Compound & Case & experiment & Functional & Theoretical largest E$_g$ near the Fermi energy [eV] & Theoretical energy of the lowest unoccupied state relative to the highest occupied state [eV] & Total spin moment m$_s$ of the cell [μB] & Maximum spin magnetic moment on a single atom [μB] \\
\hline
chalcopyrite silver aluminum sulfide & Ni substituting for Al (Ni$_\text{Al}$), 1/10 substitution & undoped AgAlS2 (I-42d): band gap 3.13 eV (single crystal, room-temperature gap) & HSE06 & 1.516 & 1.306 & 3 & 1.683 \\